First-principles data

Task: estimate the rev-vdW-DF2 result for neutral antisite W on the Se sublattice (site 2 of 2) in monoclinic S₄Se₂W₃ (space group Cm) (27-atom supercell, elemental reference states).
Answer: ΔE_f 5.68 eV

Q: What does PBEsol+D3 give for a (112̄0)-oriented surface of trigonal Al₂GaN₃ (space group P3̄m1) (film thickness 4.4 Å)?
A: The vacuum work function is 4.51 eV.

Task: estimate the hybrid DFT (HSE06) result for an ultrathin sheet of Bi₂S₃ (bismuth sulphide).
Answer: calculated energy gap 1.73 eV

Q: What does revPBE give for a (112̄0)-oriented surface of ferroelectric lithium metatantalate (space group R3c) (film thickness 10.2 Å) (remark: doubtful: it includes the strain energy of another functional's geometry)?
A: The specific surface energy is 1.02 J m⁻².

Task: estimate the rVV10 result for an ultrathin sheet of tetragonal AgCdSb₃ (space group I4mm) (2 monolayers).
Answer: cleaving energy 0.56 J m⁻²

Task: estimate the PET-MAD-S 1.6 (machine-learned potential) result for the (0001) surface of TaGeSi (space group P3212) (11.2 Å film).
Answer: specific surface energy 1.97 J m⁻²

Q: What does DFT (r2SCAN) give for a (100)-oriented surface of tetragonal Ag₂NiSn (space group P4/nmm) (film thickness 4.2 Å)?
A: The vacuum work function is 4.21 eV.

Task: estimate the DFT (PBEsol) result for cubic Cl₆CsRbSn (space group F4̄3m).
Answer: low-frequency dielectric constant 7.5

Task: estimate the DFT (LDA) result for a (100)-oriented surface of orthorhombic ordered Sn₀.₅Ge₀.₅ (space group Pmna) (4.3 Å thick hydrogen-passivated film).
Answer: ionisation energy 5.03 eV

Q: What does PBE+D3(BJ) give for a neutral H interstitial in HfSe2 (space group P-3m1) (under -1.5% of biaxial strain in the (0001) plane, 27-atom cell)?
A: The displacement d_max of the most displaced host atom is 0.170 Å.

Task: estimate the DFT (PBE) result for the neutral Zr vacancy (next to 6 C) in trigonal CNZr₂ (space group P3̄m1) (simulation box of 36 atoms).
Answer: electronic DOS in a window of about ±0.4 eV centered on the Fermi energy 0.300 states/eV per atom

Q: What does DFT (PBEsol) give for the (10-10) surface of CaNi2Si (space group P63/mmc) (10.3 Å film)?
A: The avg. NN distance r_NN is 2.427 Å, the z_max − z_min of the slab's atomic positions is 8.987 Å and the shortest interatomic distance is 2.269 Å.

Q: What does DFT (PBEsol) give for trigonal AlAsGa₂Sb₂ (space group P3m1) (remark: without LO-TO splitting)?
A: The highest phonon wavenumber at q = 0 (without LO–TO splitting) is 352 cm⁻¹.

Task: estimate the PW91 result for a (010)-oriented surface of orthorhombic GeSiW (space group Cmcm) (film thickness 16.1 Å).
Answer: vacuum work function 4.29 eV

Task: estimate the optB88-vdW result for a (100)-oriented surface of C54 titanium digermanide (film thickness 6.3 Å).
Answer: vacuum work function 4.00 eV

Q: What does DFT (PBEsol) give for a (100)-oriented surface of orthorhombic Al₄Ni₃Pt (space group Cmmm) (film thickness 11.6 Å)?
A: The avg. NN distance r_NN is 2.466 Å, the z_max − z_min of the slab's atomic positions is 11.34 Å and the shortest interatomic distance is 2.415 Å.

Task: estimate the DFT (PBE) result for the neutral Zr vacancy in cubic ordered Hf₀.₅Zr₀.₅Mo₂ (space group F4̄3m) (simulation box of 24 atoms).
Answer: average outward relaxation of the first-neighbor shell around the defect -0.011 Å and displacement d_max of the most displaced host atom 0.012 Å

In the lab, In (I4/mmm) shows a mean surface energy of 0.63 J/m² (generally measured just below the melting point).
Task: estimate the DFT (PBE) result for the (001) surface of In (space group I4/mmm) (4.6 Å film).
Answer: specific surface energy 0.44 J m⁻²

Task: estimate the DFT (PBEsol) result for a (010)-oriented surface of monoclinic ordered GaP₀.₈As₀.₂ (space group Cm) (film thickness 3.9 Å).
Answer: avg. NN distance r_NN 2.298 Å, z_max − z_min of the slab's atomic positions 2.723 Å and shortest interatomic distance 2.283 Å

Q: What does DFT (PBEsol) give for MgZn2O3 (space group Cm)?
A: The ΔH_f is -1.90 eV atom⁻¹.

Measurements on the (10-10) surface of ZnO (P63mc) find an ionisation energy of 8 eV ((10-10) face).
Q: What does HSE06@PBE give for a (101̄0)-oriented surface of wurtzite zinc monoxide (space group P6₃mc) (film thickness 11.4 Å)?
A: The ionisation energy is 7.36 eV.

Task: estimate the DFT (LDA) result for rhombohedral InSbTe₃ (space group R3m) (remark: doubtful).
Answer: electronic DOS in a window of about ±0.2 eV centered on the Fermi energy 0.180 states/eV per atom

Task: estimate the DFT (PBEsol) result for monoclinic AlGa₅N₆ (space group Cm).
Answer: calculated widest band gap in the vicinity of the Fermi level 1.938 eV and calculated electronic gap between occupied and empty levels 1.938 eV

Q: What does DFT (PBE) give for a (110)-oriented surface of chalcopyrite silver selenogallate (film thickness 4.3 Å)?
A: The avg. NN distance r_NN is 2.418 Å, the z_max − z_min of the slab's atomic positions is 3.314 Å and the shortest interatomic distance is 2.365 Å.

Task: estimate the Stillinger-Weber (force field) result for Cd3ZnSe4 (space group Pmm2).
Answer: volume 26.4 Å³/atom

Task: estimate the PBE+D3(BJ) result for Cl on the S site in 1T-PtSSe (1 out of 9).
Answer: energy of substitution 0.59 eV

Task: estimate the DFT (r2SCAN) result for trigonal Al₃CoNi₂ (space group P3̄m1).
Answer: electronic DOS in a window of about ±0.4 eV centered on the Fermi energy 0.584 states/eV per atom

Q: What does revPBE give for a (112̄0)-oriented surface of rhombohedral ordered Hg₀.₅Zn₀.₅Se₀.₅Te₀.₅ (space group R3m) (film thickness 4.3 Å) (remark: doubtful: it includes the strain energy of another functional's geometry)?
A: The specific surface energy is 0.09 J m⁻².

Q: What does DFT (PBE) give for Pb on the Al site in cubic ordered AlAs₀.₇₅P₀.₂₅ (space group P4̄3m) (1 out of 16)?
A: The calculated widest band gap in the vicinity of the Fermi level is 0.721 eV and the calculated electronic gap between occupied and empty levels is 0.000 eV.

Task: estimate the rSCAN result for a (110)-oriented surface of zincblende Si₀.₅Ge₀.₅ (17.6 Å thick hydrogen-passivated film).
Answer: electron affinity χ 3.56 eV

Q: What does PET-OMat-S (machine-learned potential) give for a neutral As self-interstitial in hexagonal As₂EuIn₂ (space group P6₃/mmc) (30-atom supercell, elemental reference states)?
A: The ΔE_f is 1.80 eV.

Q: What does DFT (PBEsol) give for the neutral Cl vacancy in cubic AsCa₃Cl₃ (space group Pm3̄m) (28-atom supercell, elemental reference states)?
A: The ΔE_f is 4.54 eV.